First-principles data

According to SevenNet-0 (machine-learned potential), Zn3S2Se (#146) has an average volume per atom of 21.3 Å³/atom.
At the PBEsol level, SrCu2N2 (#10) shows an average volume per atom of 13.6 Å³/atom.
At the PBE level, RbCd3HgAs3 (#25) shows an average volume per atom of 28.2 Å³/atom.
At the PBE level, Al2Ga4P3As3 (#8) shows an average volume per atom of 22.2 Å³/atom.
Experiment gives Fe (Fm-3m) a volume of 11.58 Å³/atom (diffraction). At the PET-OMat-S (machine-learned potential) level, Fe (#225) shows an average volume per atom of 10.3 Å³/atom.
According to SevenNet-l3i5 (machine-learned potential), ordered Sn0.5Ge0.5O2 (#65) has an average volume per atom of 11.2 Å³/atom.
According to PBE, ordered K0.5Na0.5Ta0.5Nb0.5O3 (#216) has an average volume per atom of 12.8 Å³/atom.
At the PBE level, LaScAl2O6 (#44) shows an average volume per atom of 10.6 Å³/atom.
At the PBE level, Al2NP (#156) shows an average volume per atom of 15.2 Å³/atom.
Measurements on HfSiO4 (I41/amd) find a volume of 10.73 Å³/atom (diffraction). According to r2SCAN, HfSiO4 (Cmmm) has an average volume per atom of 10.1 Å³/atom.
In the lab, CuInSe2 (I-42d) shows a volume of 24.29 Å³/atom (diffraction). According to PBEsol, CuInSe2 (#156) has an average volume per atom of 24.0 Å³/atom.
According to PBEsol, InGaAl4P6 (#21) has an average volume per atom of 21.1 Å³/atom.
At the PBEsol level, ordered Mg0.3Cd0.5Zn0.2S0.6Se0.4 (#1) shows an average volume per atom of 24.1 Å³/atom.
According to MACE-MPA-0 (machine-learned potential), Zr3WRu2Si3 (#38) has an average volume per atom of 16.3 Å³/atom.
At the r2SCAN level, half-Heusler TiCoSb (#216) shows an average volume per atom of 16.7 Å³/atom.
At the PET-MAD-S 1.6+D3(BJ) (machine-learned potential) level, SnPtS4 (#10) shows an average volume per atom of 20.7 Å³/atom.